First-principles data

Compound, Space group, Case, Theory, Result, measured
Cd2OS, Pna21, -, r²SCAN+U, magnetic moment 0.00 μB per atom, -
CuAuF5, P-1, -, r²SCAN+U, volume 13.7 Å³ per atom, volume 13.74 Å³/atom (diffraction)
monoclinic BaBiO3, C2/m, -, r2SCAN, density 7.90 g/cm³; energy above competing phases -21 meV/atom; cohesive energy 4.56 eV/atom, BaBiO3 (orthorhombic): density 7.88 g/cm³
SrNi2GeAs, I4mm, -, "r²SCAN+DMFT at 600 K with a fixed double counting, paramagnetic", "paramagnet's gap by DMFT 0.0 eV; mass enhancement by DMFT 1.25; electronic heat capacity coefficient γ by DMFT, per formula unit 9.0 mJ/(mol K²); largest instantaneous local moment along one axis by DMFT 0.97 μB; paramagnet's largest lasting local moment along one axis by DMFT 0.07 μB", -
Y3Ni6Ga2, Im-3m, -, r2SCAN, shear modulus 57 GPa; Young's modulus 146 GPa, -
Sr2GaSbS5, Pnma, -, r2SCAN, electronic permittivity by r2SCAN 6.06, -
Mg3NiO4, Pm-3m, transition: Néel, "HSE06 fit to orders, Monte Carlo", Néel temperature by the fit to orders in HSE06 338 K, -
palmierite-type Sr3(PO4)2, -, -, HSE06, magnetic moment 0.00 μB per atom, -
Th3Al2C2, I4/mmm, -, the RPA on the volume (on r²SCAN's orbitals), volume by the RPA 21.06 Å³ per atom, -
La3Pd4Ge4, Immm, -, r2SCAN, formation energy -0.91 eV per atom, -
SrGeTeO6, P312, (0001) surface, r2SCAN, surface energy 1.05 J/m², -
Zr5ZnPb3, P63/mcm, -, r2SCAN, calculated band gap 0.00 eV, -
NdScO3, Pnma, -, r²SCAN+U, formation energy -3.88 eV per atom, -
Cd2PtO4, Pbam, -, r2SCAN, bulk modulus 164 GPa, -
Hf3V2Ga6, Pmmn, -, r2SCAN, shear modulus 85.1 GPa; Young's modulus 208 GPa, -
Ni6AlSn, Fm-3m, -, r2SCAN, largest atomic moment 0.25 μB; magnetisation 0.15 T; size of the spin polarisation at Fermi level 54 %; lead of parallel spins over the best other order 11 meV per magnetic atom, -
cubic K2NaYF6, -, -, r2SCAN, density 3.04 g/cm³; energy above competing phases 50 meV/atom; cohesive energy 4.77 eV/atom, -
Ba3CrN3, P6_3/m, "j: 1.0, double counting: following, bands: r2scan, kelvin: 600", r²SCAN+DMFT at 600 K with J = 1 eV, "magnetic ions' share of the states at the poorer edge of the gap by DMFT, taken as 0 if there is no gap or a wide band sets it 0.00 %", -
Sr2H2ICl, P4mm, -, r2SCAN, magnetic moment 0.00 μB per atom, -
TiSnSb, Fddd, (011) surface, PBEsol, surface energy 1.06 J/m², -
δ-YH2(111) surface, Fm-3m, -, r2SCAN, surface energy 0.83 J/m², -
YTh2Si2, P4/mbm, -, derived from the RPA on the volume (on r²SCAN's orbitals), mass of Th per volume by the RPA 6.21 g/cm³, -
CrIr3, Pm-3m, -, r2SCAN, shear modulus 219 GPa; Young's modulus 533 GPa, -
Sb2Se2S, Pnma, -, r²SCAN+rVV10, density 5.30 g/cm³; energy above competing phases 0 meV/atom; cohesive energy 3.11 eV/atom, -